{"formula": "ScYAl2N4", "sg": "P2/m", "case": "on the lattice of ScInAl2N4", "xc": "PBEsol", "calculated smallest direct gap [eV]": 0.492}
{"formula": "BaMg₂P₂", "sg": "P3̄m1, #164", "case": "+1.2% biaxial strain in the (10-10) plane", "xc": "HSE06@PBE", "calculated smallest direct gap [eV]": 2.463}
{"formula": "InGaAlAs3", "sg": "Cm", "case": "+1% uniaxial strain along [001]", "xc": "HSE06@PBE", "calculated smallest direct gap [eV]": 1.238}
{"formula": "ScInGa₂O₆", "sg": "P3̄m1, #164", "xc": "PBE", "calculated smallest direct gap [eV]": 2.110}
{"formula": "GeTiO₃", "sg": "Pm3̄m, #221", "xc": "PBEsol", "calculated smallest direct gap [eV]": 2.074}
{"formula": "PZO (PbZrO₃)", "sg": "I4/mcm, #140", "xc": "LDA", "calculated smallest direct gap [eV]": 2.234}
{"formula": "NaZnHBr₂", "sg": "Pmmm, #47", "case": "at 10 GPa", "xc": "HSE06@PBE", "calculated smallest direct gap [eV]": 3.487}
{"formula": "ordered Ge₀.₃₇₅Si₀.₆₂₅", "sg": "P3m1, #156", "xc": "PBEsol", "calculated smallest direct gap [eV]": 0.487}
{"formula": "BaLaInO4", "sg": "I4mm", "xc": "LDA (VWN)", "calculated smallest direct gap [eV]": 3.332}
{"formula": "Sb₂As₂Se₃Te₃", "sg": "Pm, #6", "case": "+1.2% uniaxial strain along [100]", "xc": "HSE06@PBE", "calculated smallest direct gap [eV]": 0.626}
{"formula": "In₂GaP₂As", "sg": "Imm2, #44", "xc": "HSE06@PBE", "calculated smallest direct gap [eV]": 1.247}
{"formula": "ordered Sn₀.₅Si₀.₅O₂", "sg": "P6₃mc, #186", "xc": "PBE", "calculated smallest direct gap [eV]": 2.994}
{"formula": "In2TeSe", "case": "sheet", "xc": "HSE06", "calculated smallest direct gap [eV]": 1.865}
{"formula": "MgZn₂Se₃", "sg": "P3m1, #156", "xc": "PBE", "calculated smallest direct gap [eV]": 1.556}
{"formula": "K₂HgTiTe₄", "sg": "I4̄2m, #121", "case": "-4.5% biaxial strain in the (001) plane", "xc": "PBEsol", "calculated smallest direct gap [eV]": 0.936}
{"formula": "cubic lead hafnate", "sg": "Pm3̄m, #221", "case": "started as Pm-3m", "xc": "PBE+rVV10L", "calculated smallest direct gap [eV]": 2.427, "measured": "PbHfO3 (perovskite, Pbam): band gap 3.4 eV (optical measurement)"}